Calculated properties

According to GW (G₀W₀@PBEsol), rutile MgF2 (space group P4_2/mnm, #136) (at 2.5 GPa) has a calculated minimum vertical band gap of 11.67 eV. When MgF2 (P42/mnm) at ambient pressure is measured, the band gap is 12.4 eV (reflectance).